DFT results

revPBE predicts that a sheet of WSe2 (on the lattice of WS2) has an EA of 3.4 eV.
PBEsol predicts that Cs2MoNaF6 [Fm-3m] ((111) biaxial strain, ε_∥ = +2.4%, ε_⊥ = 0) has a maximum local spin moment of 2.524 μ_B.
AM05 gives beta-BaCu2S2 a shear modulus (VRH average) of 37.68 GPa, an isotropic Young's modulus in the Voigt–Reuss–Hill (VRH) scheme of 96.82 GPa, a C11 of 142.8 GPa, a C12 of 32.27 GPa and a C13 of 50.50 GPa.
optB88-vdW predicts that Bi2FeAlO6 [P4/mmm] (4.5 GPa) (remark: doubtful) has a maximum local spin moment of 1.371 μ_B.
GFN1-xTB (tight binding) gives In3Ga2AlN6 [Cm] (uniaxial strain ∥ [001]: -0.5%) a strain-induced change in total energy of 0.100 meV per atom and a σ (uniaxial, tension positive) of -0.418 GPa.
r²SCAN+SOC gives CuAu-ordered GaSb0.5As0.5 (-0.5% biaxial strain parallel to (001)) a strain-induced change in total energy of 0.410 meV per atom and an average in-plane stress (tensile positive) of -0.524 GPa.
PET-OMat-S (machine-learned potential) predicts that NbSiC2 [P3m1] has an enthalpy of formation of 0.1 eV atom⁻¹.
LDA predicts that hexagonal MoP (2.5 GPa) has an average DOS within approximately ±0.2 eV of the Fermi level of 0.371 states/eV per atom and a mean carrier speed at the Fermi energy of 6.472 10⁵ m/s.
PBE gives YHf2Zr [Pmm2] (uniaxial strain ∥ [001]: +1.2%) an average DOS within approximately ±0.2 eV of the Fermi level of 0.861 states/eV per atom, a mean carrier speed at the Fermi energy of 2.760 10⁵ m/s, a strain-induced change in total energy of 1.388 meV per atom and a σ (uniaxial, tension positive) of 1.357 GPa.
LDA predicts that Ru [Fm-3m] has an atomic volume of 13 Å³/atom. When Ru (P63/mmc) is measured, the volume is 13.55 Å³/atom (diffraction).
PET-OMat-S (machine-learned potential) predicts that HfNb3S8 [I-42m] (remark: without LO-TO splitting) has an ω_max(Γ) of 383 cm-1.
r²SCAN+D3(BJ) predicts that ordered Ga0.75Al0.25Sb [R3m] (uniaxial strain ∥ [0001]: -1%) has a computed min. direct gap of 0.538 eV.
HSE06 predicts that a 2D slab of CrCl3 (biaxially strained in plane by +1.5%) has a VBM depth below vacuum of 8.3 eV.
PBEsol predicts that ordered Sn0.5Ge0.25Si0.25O2 [P2/m] has a direction-averaged hole mass m_h (harmonic mean) of 1.360 m_0, a shear modulus (VRH average) of 115.3 GPa and an isotropic Young's modulus in the Voigt–Reuss–Hill (VRH) scheme of 295.3 GPa.
PET-MAD-S 1.6 (machine-learned potential) gives LuTiNbAl [Pmm2] (remark: without LO-TO splitting) an ω_max(Γ) of 287 cm-1.
PBEsol gives SnOS [P213] a D_calc of 5.923 g/cc. In experiments on SnOS (phase not stated), the density is 5.31 g/cm³ (experimental, not X-ray).